Simulation summary

- TaNbCN (space group R3m, rhombohedral): DFT (r2SCAN) density of states within about 0.4 eV of the Fermi level 0.283 states/eV per atom
- BN (space group P-6m2, hexagonal), freestanding sheet, 4 layers: HSE06@PBE (remark: doubtful) ionization potential 6.7 eV
- ordered AlSe0.5S0.5, Al_Se⁰ center in a sheet, 36-atom cell: revPBE+D3(BJ) (remark: doubtful) work function 4.4 eV
- Co3Ge2 (space group P-6m2, hexagonal), (11-20)-oriented surface, 3.9 Å film: DFT-PBE surface energy 1.3 J/m²
- HfTiGe2O8 (space group Immm, orthorhombic): HSEsol calculated band gap 3.0 eV
- GaAl2Sb2As (space group Imm2, orthorhombic), (100)-oriented surface, 6.4 Å film: DFT-PBE surface energy 0.6 J/m²
- ordered TiSe1.5Te0.5 (space group P3m1, trigonal), I_Se center (site 3 of 3), 1 in 12: r2SCAN+rVV10 (remark: doubtful: it includes the strain energy of another functional's geometry) substitution energy 0.1 eV
- InGa2P3 (space group Imm2): DFT-PBEsol calculated smallest direct gap 1.216 eV
- LaZnSbO (space group P4/nmm, tetragonal): PET-OMat-S+D3(BJ) (machine-learned potential) volume 21 Å³ per atom
- Mo, (110)-oriented surface, 13.4 Å film: PET-OMAD-S (machine-learned potential) surface energy 3.0 J/m² [experiment: Mo (Im-3m): mean surface energy = 1.96 J/m² (solid-vapor, at the melting point)]
- ferroelectric LiTaO3 (space group R3c), Hg substituting for Li, 1 in 14: DFT-PBEsol calculated widest gap near the Fermi level 3.157 eV, calculated gap between filled and empty levels 0.209 eV [experiment: undoped LiTaO3 (R3c): band gap = 4.53 eV (powder, diffuse reflectance)]
- CdCN2 (space group C2/m): hybrid DFT (HSE06) calculated band gap 3.6 eV
- RbKAl2F8 (space group Cmmm, orthorhombic): DFT-PBEsol lattice constant a 7.199 Å, lattice constant b 7.200 Å, lattice constant c 6.240 Å
- PtAu (space group P4/mmm): DFT (r2SCAN) (remark: doubtful: it includes the strain energy of another functional's geometry) energy of mixing from Pt and Au in the Fm-3m structure 78.83 meV/atom
- Sn2CdSeTe2 (space group P2_1/m, monoclinic), (010)-oriented surface, 8.8 Å film: MACE-MPA-0 (machine-learned potential) surface energy 0.1 J/m²
- AlTaO4 (space group P2/c), (001) surface, 7.4 Å film: DFT-PBE mean distance to the nearest neighbour 1.877 Å, distance between the film's outermost nuclei 6.573 Å, shortest distance between two atoms 1.844 Å
- TiN (space group P6_3/mmc, hexagonal), (10-10)-oriented surface, 7.6 Å film: DFT (r2SCAN) (remark: doubtful: it includes the strain energy of another functional's geometry) surface energy 2.3 J/m²
- Cd2ZnTe3 (space group I-4m2, tetragonal), (100)-oriented surface, 9.1 Å film: DFT-PBE ionization potential 5.3 eV
- HfSiO4 (space group Cmmm, orthorhombic), (010)-oriented surface, 9.8 Å film: SevenNet-0 (machine-learned potential) surface energy 1.3 J/m²
- K2BiPb3 (space group R-3m, rhombohedral): PET-OMat-S (machine-learned potential) transverse speed of sound in a polycrystal 1.103 km/s, elastic Debye temperature 111.0 K
- HfTa4NbC6 (space group P2/m, monoclinic), B_C center (site 1 of 4), 1 in 12: DFT-PBEsol substitution energy 0.0 eV
- H2FeO2 (space group P-3m1), sheet, 3 layers: vdW-DF calculated band gap 0.3 eV
- O'3-NaNiO2, (100)-oriented surface, 5.0 Å film: DFT (r2SCAN) mean distance to the nearest neighbour 1.923 Å, distance between the film's outermost nuclei 4.851 Å, shortest distance between two atoms 1.814 Å
- Lu (space group P63/mmc), (0001) surface, 8.2 Å film: PET-OMat-S (machine-learned potential) surface energy 0.9 J/m²
- LiAlPI (space group R3m, rhombohedral), (11-20)-oriented surface, 6.3 Å film: DFT-PBE (remark: doubtful: the cells may differ in a second way, such as a distortion that only some of them made, so their differences needn't come from the stated change) ionization potential 4.8 eV
- PtSeTe (space group P3m1, trigonal), V_Se⁰ center, 27-atom cell, from the pure elements: vdW-DF-cx (remark: doubtful: it includes the strain energy of another functional's geometry) formation energy 2.1 eV
- ordered Zr0.6Ti0.4N (space group C2/m, monoclinic), (100)-oriented surface, 10.6 Å film: DFT-PBE mean distance to the nearest neighbour 2.118 Å, distance between the film's outermost nuclei 9.878 Å, shortest distance between two atoms 1.934 Å
- WTe2, Se_Te center in a sheet, 1 in 24: DFT-PBEsol (remark: doubtful) substitution energy -0.7 eV
- VSi2, (0001) film, about 11 Å thick, with Mo for the outermost V: DFT (LDA) (remark: doubtful) work function 4.5 eV
- TiGeO4 (space group C2/c, monoclinic), vanadium-for-titanium substitution, 1 in 4: DFT (r2SCAN) net spin moment of the cell 1 μB, largest spin moment on one atom 1.032 μB
- MgSiO3 (space group C2/m, monoclinic): LAK calculated band gap 5.4 eV [experiment: MgSiO3 (enstatite, Pbca): band gap = 8.8 eV (300 K, normal-incidence specular reflectance)]
- CaAl2Si2 (space group P-3m1), (11-20) surface, 4.1 Å film: DFT-PBEsol surface energy 1.0 J/m²